First-principles data

Al3Cu4Ag3 in No. 156 / PET-MAD-S 1.6 (machine-learned potential) / formation energy per atom: 0.0 eV per atom
Cu3BiS3 in No. 148 / MACE-MPA-0 (machine-learned potential) / formation energy per atom: -0.2 eV per atom; vs experimental value: Cu3BiS3 (P212121): formation enthalpy -209.9 kJ/mol (powder, 298 K, EMF with solid electrolyte)
B6N5As in No. 155 / r2SCAN (remark: doubtful: it includes the strain energy of another functional's geometry) / formation energy per atom: -0.7 eV per atom
Ga8P5As2Sb in No. 160 / r2SCAN (remark: doubtful: it includes the strain energy of another functional's geometry) / formation energy per atom: -0.4 eV per atom
BaPbSn2O6 in Imm2 / PBEsol / formation energy per atom: -1.9 eV per atom
VHfNa2O4 in No. 123 / PBEsol / formation energy per atom: -2.2 eV per atom
LuGaAl2O6 in C2/m / r2SCAN (remark: doubtful: it includes the strain energy of another functional's geometry) / formation energy per atom: -3.0 eV per atom
V2Sr3O5Br2 in No. 139 / PBEsol / formation energy per atom: -2.6 eV per atom
NbLuO4 in No. 115 / PBE / formation energy per atom: -3.0 eV per atom
Sn3SiO8 in No. 148 / vdW-DF-cx / formation energy per atom: -1.8 eV per atom
Sn2ZrBa3O9 in No. 65 / PBE / formation energy per atom: -2.6 eV per atom
Co2PtSnO4 in No. 12 / PBEsol / formation energy per atom: -1.1 eV per atom
Ni3Pt3GeSi2 in No. 6 / WC (remark: doubtful: it includes the strain energy of another functional's geometry) / formation energy per atom: -0.5 eV per atom
CuPbO2 in No. 99 / rev-vdW-DF2 / formation energy per atom: -0.9 eV per atom
SiGe5Sb8 in No. 6 / PBEsol / formation energy per atom: 0.3 eV per atom
Zn2CuMgO4 in No. 156 / WC (remark: doubtful: it includes the strain energy of another functional's geometry) / formation energy per atom: -1.5 eV per atom
GeBiSbTe4 in No. 119 / PBEsol / formation energy per atom: 0.0 eV per atom
Al3As2Sb in No. 20 / PET-OMat-S+D3(BJ) (machine-learned potential) / formation energy per atom: -0.3 eV per atom
Zn2HgCd3Te6 in No. 8 / LDA (remark: doubtful: it includes the strain energy of another functional's geometry) / formation energy per atom: -0.3 eV per atom
BiAs3Se2Te4 in No. 44 / PBEsol / formation energy per atom: 0.0 eV per atom
ZrTi3N4 in No. 12 / PET-MAD-S 1.6 (machine-learned potential) / formation energy per atom: -1.9 eV per atom
Na3Li3As2 in P3m1 / PBE / formation energy per atom: -0.5 eV per atom
Ta4WC5 in C2/m / PBEsol / formation energy per atom: -0.5 eV per atom
ScB2N3 in No. 156 / rev-vdW-DF2 / formation energy per atom: -0.7 eV per atom